Computed values

YLuCo6B4 (P6/mmm) was studied in DFT (LDA), where its ΔE_f equals -0.62 eV per atom. Within DFT-r2SCAN, YTiSn (P4/nmm) is found to have an out-of-plane (c-axis) ρλ product of 37.46 10⁻¹⁶ Ω m² and a polycrystalline Poisson's ratio ν (Hill average) of 0.275. Experimentally, Na (Im-3m) has a volume of 39.49 Å³/atom (293 K, diffraction). body-centered cubic sodium was studied in DFT-PBE, where its atomic volume equals 37.0 Å3/atom. Within DFT-PBEsol, SnCdSe2 (R-3m) is found to have a ΔE_f of -0.45 eV per atom. When ScCuS2 (P3m1) is measured, the volume is 18.40 Å³/atom (diffraction). Within SevenNet-0 (machine-learned potential), ScCuS2 (P3m1) is found to have an atomic volume of 18.4 Å3/atom. As measured, unstrained KTaO3 (Pm-3m) has a volume of 12.69 Å³/atom (298 K, diffraction). cubic perovskite potassium tantalate ((001)-plane biaxial strain: +1%) was studied in PET-OMAD-S+D3(BJ) (machine-learned potential), where its atomic volume equals 12.7 Å3/atom. YGaN2 (P-4m2) (+1.5% (110) biaxial strain, out-of-plane dimension fixed) was studied in DFT-PBE, where its calculated lowest direct bandgap equals 1.683 eV. Within PW91, HfAl2 (P6/mmm) is found to have a ΔE_f of -0.34 eV per atom. zinc tin antimonide (ZnSnSb2) (I-42d) was studied in DFT-PBE, where its atomic volume equals 32.4 Å3/atom. In the lab, Ag (Fm-3m) shows a shear modulus of 30.3 GPa (293 K, isotropic aggregate), a Young's modulus of 79 GPa (polycrystal, 291 K, worked, static or longitudinal vibrations), a C11 of 124 GPa (single crystal, 300 K), a C12 of 93 GPa (cubic, single crystal, 298 K, adiabatic), a C44 of 46 GPa (single crystal, 300 K) and a Poisson's ratio of 0.366 (300 K). silver (Ag) was studied in PET-OMAD-S (machine-learned potential), where its Hill shear modulus equals 40.62 GPa, its isotropic Young's modulus in the Voigt–Reuss–Hill (VRH) scheme equals 108.8 GPa, its elastic stiffness coefficient c11 equals 148.2 GPa, its elastic stiffness coefficient c12 equals 94.59 GPa, its elastic stiffness coefficient c44 equals 53.70 GPa and its polycrystalline Poisson's ratio ν (Hill average) equals 0.339. fluorite-type barium chloride was studied in DFT-PBE, where its harmonic average of the effective mass of holes over crystal directions equals 1.270 m_e. Ba2PI (R-3m) was studied in PET-OMAD-S (machine-learned potential), where its incompressibility equals 25 GPa. Within DFT-PBEsol, WMoC (I-4m2) is found to have an elastic stiffness coefficient c33 of 519.0 GPa, an elastic stiffness coefficient c44 of 160.8 GPa, a polycrystalline Poisson's ratio ν (Hill average) of 0.250, a polycrystalline longitudinal elastic wave velocity v_l of 6.556 km s⁻¹, an aggregate shear-wave velocity V_S of 3.784 km s⁻¹ and a θ_D from the mean sound velocity of 544.0 K. In the lab, BeTe (F-43m) shows a C11 of 89 GPa (film, Raman frequencies of folded acoustic phonons). zincblende beryllium telluride (under 6 GPa) was studied in DFT (LDA), where its Hill shear modulus equals 47.81 GPa, its isotropic Young's modulus in the Voigt–Reuss–Hill (VRH) scheme equals 121.4 GPa, its elastic stiffness coefficient c11 equals 132.7 GPa, its elastic stiffness coefficient c12 equals 65.19 GPa and its elastic stiffness coefficient c44 equals 60.37 GPa. In the lab, ReB2 (P63/mmc) at ambient pressure shows a volume of 9.08 Å³/atom (diffraction). Within DFT-r2SCAN, hexagonal rhenium diboride (P6_3/mmc) (under 4 GPa) is found to have an atomic volume of 9.0 Å3/atom. Within DFT-PBE, LiGa (Fd-3m) (-2% biaxial strain in the (001) plane) (remark: doubtful) is found to have a density of states within about 0.2 eV of the Fermi energy of 0.161 states/eV per atom.